Simulation summary

compound  symmetry  case  functional  remark  result  expt.
Be<sub>3</sub>Zn<sub>3</sub>SSe<sub>5</sub>  P3m1  -  DFT (PBEsol)  -  computed band gap E<sub>g</sub> 2.03 eV  -
Ag<sub>2</sub>TaNbO<sub>6</sub>  R3  +2.4% biaxial strain in (11-20), no Poisson relaxation  DFT (r2SCAN)  doubtful  conduction-band effective mass 0.78 m_0  -
SnSiP2  P3m1  -  PET-OMat-S (machine-learned potential)  -  elastic stiffness c11 99.17 GPa; elastic stiffness c12 17.09 GPa; elastic stiffness c13 1.33 GPa; elastic stiffness c33 3.00 GPa; elastic stiffness c44 0.17 GPa  -
barium calcium tungsten oxide (Ba<sub>2</sub>CaWO<sub>6</sub>)  I4/m  -  DFT-LDA  -  softest optical mode frequency at q = 0 (negative if unstable) 47.97 cm-1; mean high-frequency relative permittivity 4.625; directionally averaged long-wavelength refractive index 2.151; birefringence Δn (n<sub>e</sub> − n<sub>o</sub>) 0.018  -
TiOsAs  P31m  on the lattice of TiOsP  DFT (PBEsol)  -  mean nearest-neighbour distance 2.452 Å; average nearest-neighbor distance at the 9-coordinate As site 2.516 Å  -
rock-salt hafnium monocarbide  -  -  TPSS  -  density of states N(E) averaged over approximately E<sub>F</sub> ± 0.2 eV 0.141 states/eV per atom  -
Cd<sub>4</sub>HgZnS<sub>6</sub>  Cm  -  SevenNet-0 (machine-learned potential)  -  bulk modulus K 54 GPa  -
Zr4Al3  P6/mmm  +1.2% biaxial strain in the (0001) plane  DFT (PBE)  -  average volume per atom 20.1 Å^3/atom  -
PtCo<sub>2</sub>NiB<sub>4</sub>  Pm  -1.5% biaxial strain in (100), no Poisson relaxation  DFT (PBEsol)  -  density of states N(E) averaged over approximately E<sub>F</sub> ± 0.2 eV 0.508 states/eV per atom; strain energy E<sub>s</sub> 7.991 meV per atom; avg. in-plane stress (+ = tension) -10.41 GPa  -
silver(I) nitrite (AgNO<sub>2</sub>)  Imm2  +2.4% uniaxial strain parallel to [100]  GW (G0W0@PBE)  -  computed lowest direct band-gap energy E<sub>dir</sub> 3.644 eV  -
MoP  P-6m2  at 5 GPa  PET-MAD-S 1.6 (machine-learned potential)  without LO-TO splitting  maximum zone-center phonon frequency (no LO-TO splitting) 381 cm-1  MoP (P-6m2) at ambient pressure: highest zone-centre phonon = 409 cm⁻¹ (single crystal, Raman at room temperature)
CoNiB  Ima2  -  MACE-MPA-0 (machine-learned potential)  without LO-TO splitting  maximum zone-center phonon frequency (no LO-TO splitting) 487 cm-1  -
vacancy-ordered double perovskite cesium hexachlorotellurate  -  -1% (001) biaxial strain  CHGNet 0.3.0 (machine-learned potential)  -  strain energy E<sub>s</sub> 0.234 meV per atom; avg. in-plane stress (+ = tension) -0.111 GPa  -
K<sub>2</sub>TaNbO<sub>6</sub>  Fm-3m  -  SCAN  -  conduction-band effective mass 0.42 m_0  -
Ga<sub>2</sub>InAsSb<sub>2</sub>  Imm2  -  PET-OMat-S (machine-learned potential)  -  Debye temperature from elastic wave velocities 237.5 K  -
TaRuNiAl  P4mm  -  DFT (PBEsol)  -  average volume per atom 13.8 Å^3/atom  -